[PBE] wurtzite LiCl: lattice parameter a = 3.933 angstrom, c = 6.285 angstrom; vs measured: LiCl (P63mc): a = 3.852, c = 6.118 Å (film, 223 K, powder X-ray diffraction)
[PBEsol] TiTaC2 (R-3m), Nb substituting for Ta, 1 in 7: lattice parameter a = 3.095 angstrom, c = 15.10 angstrom, mean distance between the dopant and its 6 nearest neighbours = 2.207 angstrom, per-atom volume change ΔV/V_0 = 0.016 %
[PBE] δ-Ni₂Si, aluminum-for-silicon substitution, 25% Al substitution: lattice parameter a = 4.972 angstrom, b = 3.747 angstrom, c = 7.182 angstrom, mean distance between the dopant and its 10 nearest neighbours = 2.473 angstrom, per-atom volume change ΔV/V_0 = 0.998 %
[PBEsol] FeNiP4 (P2/m): lattice parameter a = 4.772 angstrom, b = 2.927 angstrom, c = 5.534 angstrom, ρ = 5.122 g/cm³, average distance from each atom to its closest neighbor = 2.208 angstrom, angle β between the conventional lattice vectors a and c = 90.09 degrees